| compound | symmetry | case | method | remark | result | expt. |
|---|---|---|---|---|---|---|
| InPdTi | #194 | at the lattice parameters of TiPdAl | SCAN+rVV10 | - | D(E) averaged from about 0.2 eV below to about 0.2 eV above EF 0.598 states/eV per atom | - |
| O3RaTi | #221 | - | GGA-PBEsol | - | theoretical minimum vertical band gap 1.688 eV | - |
| CaInN | #129 | - | r²SCAN+rVV10 | - | mean atomic volume 18.0 Å3/atom | - |
| VIr3 | P63/mmc | - | PET-OMat-S (machine-learned potential) | - | frequency of the lowest Γ-point optical mode (negative values denote imaginary frequencies) 75.21 cm⁻¹ | - |
| bismuthinite (bismuth sulfide) | - | - | r²SCAN+D3(BJ) | - | mean atomic volume 25.0 Å3/atom | volume 25.35 Å³/atom (diffraction) |
| B3CFe8 | #89 | - | SevenNet-l3i5 (machine-learned potential) | - | elastic modulus C44 92.46 GPa; Poisson's ratio (Voigt–Reuss–Hill average) 0.320; polycrystalline P-wave velocity 7.099 km/s; polycrystalline shear wave velocity 3.650 km/s; Debye temperature from elastic constants 586.7 K | - |
| AsLaORu | #129 | - | PET-OMat-S (machine-learned potential) | - | mean atomic volume 18.4 Å3/atom | - |
| Pb3MgSe2Te2 | R3m | on the lattice of Pb3CdSe2Te2 | r²SCAN | - | theoretical electronic band gap 0.95 eV | - |
| Al2AsGaP2 | #156 | ε_biax = +0.75% in the (0001) plane | GFN1-xTB (tight binding) | - | E_strain 1.009 meV atom⁻¹; mean in-plane stress (negative in compression) 0.974 GPa | - |
| Sr2AlNbO6 (strontium aluminum niobate) | #225 | +1.6% [110] uniaxial strain, lateral dimensions fixed | r²SCAN+D3(BJ)-ATM | - | low-frequency dielectric constant 27.3 | unstrained Sr2AlNbO6 (Fm-3m): static permittivity 18.7 (polycrystal, 90 K, capacitance bridge) |
| AlIn2N2Sb | #156 | - | PET-OMat-S (machine-learned potential) | without LO-TO splitting | highest optical phonon frequency at Γ 772 cm⁻¹ | - |
| GeMgSSe3Zn | #1 | - | r²SCAN | - | bulk elastic modulus 40 GPa | - |
| CuTaN2 (copper tantalum nitride) | #166 | - | r²SCAN | - | theoretical electronic band gap 0.53 eV | band gap 1.5 eV (delafossite, powder, diffuse reflectance) |
| Mg2O6SrTe | #148 | at p = 7.5 GPa | r²SCAN | - | frequency of the lowest Γ-point optical mode (negative values denote imaginary frequencies) 102.4 cm⁻¹; one-third of the trace of the high-frequency dielectric tensor 3.170; directionally averaged long-wavelength refractive index 1.780; birefringence (ne − no) 0.040 | - |
| Al2Pt4TiY | #187 | - | PET-OMat-S (machine-learned potential) | without LO-TO splitting | highest optical phonon frequency at Γ 319 cm⁻¹ | - |
| Cd2Sn2As2BiSb | C2 | +1.2% uniaxial strain along [100] | r²SCAN | - | E_strain 0.661 meV atom⁻¹; axial stress under uniaxial loading (tensile positive) 0.553 GPa | - |